DFT results

| crystal | symmetry | system | method | remark | magnetic moment [μB/atom] | measured |
|---|---|---|---|---|---|---|
| NiFe | P-6m2, hexagonal | - | GGA-PBEsol | - | 1.53 | Fe0.5Ni0.5 (alloy, Fm-3m): saturation moment per atom 1.69 μB (experimental value quoted from Swartzendruber et al.) |
| Ce2TeI2 | - | nanosheet | PBEsol+D3 | - | 0.43 | - |
| Mn6ZnHgCN | P4mm, tetragonal | 1 + 1 superlattice | GGA-PBEsol | - | 1.45 | - |
| PdIrCo4Pt2 | P2/m, monoclinic | 1 + 1 superlattice | GGA-PBEsol | - | 1.06 | - |
| Sc2TaNbRu2Fe2 | Pma2, orthorhombic | 2 + 2 superlattice | GGA-PBEsol | - | 0.03 | - |
| MnFeCo2Pt2Ni2 | Pmmm, orthorhombic | 1 + 1 superlattice | DFT-LDA | - | 1.37 | - |
| MgVAs2 | P6_3/mmc, hexagonal | - | GGA-PBE | - | 0.20 | - |
| Fe2Ni2Co | P4/m | 1 + 1 superlattice | GGA-PBEsol | - | 1.59 | - |
| Fe2PtNi | P4/mmm, tetragonal | - | LAK | - | 1.77 | - |
| manganese monophosphide | Pnma, orthorhombic | - | GGA-PBEsol | - | 0.63 | saturation moment per atom 0.65 μB (MnP type, saturation magnetisation) |
| Fe2CoNiB4 | Pm, monoclinic | 1 + 1 superlattice | GGA-PBE | - | 0.17 | - |
| MnFe2Co | Pmmm, orthorhombic | - | GGA-PBE | - | 2.07 | - |
| cobalt(IV) oxide | - | nanosheet, two layers, turned 180°, O over O | DFT-LDA | - | 0.27 | - |
| Cu2AlInO4 | P3m1, trigonal | 2 + 2 superlattice | DFT-LDA | - | 0.00 | - |
| MoVS2TeSe | P3m1 | 2 + 2 superlattice | DFT-LDA | - | 0.06 | - |
| MnCuCdAl | P4mm, tetragonal | - | r²SCAN | - | 0.78 | - |
| FeCoPtNi | R3m | - | GGA-PBEsol | - | 1.33 | Fe0.25Co0.25Ni0.25Pt0.25 (alloy, Fm-3m): saturation moment per atom 1.456 μB (50 K, isothermal magnetization curve) |
| CoPdPtNi2 | Pm, monoclinic | 1 + 1 superlattice | GGA-PBEsol | - | 0.72 | - |
| EuCd2As2 | P-3m1, trigonal | - | GGA-PBE | - | 1.39 | saturation moment per atom 1.4 μB (trigonal layered, 4 K, magnetometry) |
| In2MnAlO6 | P-6m2 | 1 + 1 superlattice | RPBE | - | 0.37 | - |
| CrNF | Cmmm, orthorhombic | - | GGA-PBEsol | - | 0.67 | - |
| HfVO4 | I-4m2, tetragonal | - | GGA-PBEsol | - | 0.16 | - |
| CoZnOTe | P3m1, trigonal | - | GGA-PBEsol | - | 0.60 | - |
| RuFe2 | Fmmm, orthorhombic | - | GGA-PBE | - | 1.88 | - |
| CrPI | - | sheet, two layers, turned 180°, P over Cr | rSCAN | - | 0.67 | - |
| Fe2MnCoPd2Ni2 | Pmmm | 2 + 2 superlattice | GGA-PBEsol | - | 1.50 | - |
| RuPtIr2Co2 | Pm, monoclinic | 1 + 1 superlattice | PW91 | - | 0.50 | - |
| Fe4Sb2TeSe | P-6m2, hexagonal | 2 + 2 superlattice | GGA-PBEsol | - | 0.63 | - |
| Bi2AlRuO6 | R3, rhombohedral | 1 + 1 superlattice | r²SCAN | - | 0.10 | - |
| ScNbRuFe | P4mm, tetragonal | - | GGA-PBEsol | - | 0.02 | - |
| CrFeTe2 | Pmma, orthorhombic | 1 + 1 superlattice | GGA-PBEsol | not the ground state | 1.25 | - |
| Fe2PdPtNi4 | Pm | 2 + 2 superlattice | AM05 | - | 1.16 | - |